{"formula": "ordered GaP0.5As0.5", "sg": "No. 160", "observed": "GaP0.5As0.5 (alloy, F-43m): band gap 2.0 eV (300 K)", "xc": "GW (G0W0@PBE)", "calculated band gap Eg [eV]": 1.60}
{"formula": "ordered Ge0.75Sn0.25", "sg": "No. 12", "xc": "PBEsol", "mean density of states in a window of roughly ±0.2 eV centred on EF [states/eV per atom]": 0.101}
{"formula": "ZrTaSi2", "sg": "R-3m", "xc": "PBE", "C13 [GPa]": 116.7, "C33 [GPa]": 169.8, "C44 [GPa]": 102.8, "orientationally averaged unscreened plasma frequency [eV]": 4.342, "unscreened plasma energy in the basal plane [eV]": 4.372, "Drude plasma frequency for light polarized along c [eV]": 4.281}
{"formula": "VCo4Ni3Si4", "sg": "Pm", "xc": "PBE", "calculated band gap Eg [eV]": 0.00}
{"formula": "10H-CSi", "sg": "No. 156", "case": "+3.6% uniaxial strain along [1-100], other dimensions held", "xc": "GFN1-xTB (tight binding)", "elastic strain energy [meV atom⁻¹]": 17.37, "longitudinal stress in uniaxial tension (+) or compression (−) [GPa]": 13.36}
{"formula": "Cu6PbSn", "sg": "No. 25", "xc": "PBEsol", "volume [Å3/atom]": 14.4}
{"formula": "LiF", "sg": "Pm-3m", "case": "at 6 GPa", "observed": "LiF (rock-salt, Fm-3m) at ambient pressure: density 2.6 g/cm³", "xc": "PBEsol", "mass per unit volume [g/cm3]": 2.879, "avg. NN distance rNN [Å]": 2.134, "closest interatomic contact involving lithium [Å]": 2.134}
{"formula": "Ag3Cu2NiSn2", "sg": "No. 25", "case": "-1.5% biaxial strain in the (010) plane", "xc": "LDA", "mean density of states in a window of roughly ±0.2 eV centred on EF [states/eV per atom]": 0.346, "mean in-plane stress σ∥ (positive = tensile) [GPa]": -2.382}
{"formula": "Cu3Ni", "sg": "No. 139", "xc": "PBE", "mean density of states in a window of roughly ±0.2 eV centred on EF [states/eV per atom]": 0.470, "mean Fermi velocity ⟨vF⟩ [10⁵ m/s]": 5.399}
{"formula": "Pt4S3Se5", "sg": "P3m1", "case": "-2.4% biaxial strain in the (0001) plane", "xc": "rev-vdW-DF2", "volume [Å3/atom]": 19.9}
{"formula": "AlGa2P3", "sg": "I-4m2", "xc": "SevenNet-0 (machine-learned potential)", "bulk modulus K [GPa]": 75}
{"formula": "NbSi4Ti2V", "sg": "No. 47", "xc": "PET-OMAD-S (machine-learned potential)", "formation energy per atom [eV per atom]": -0.50}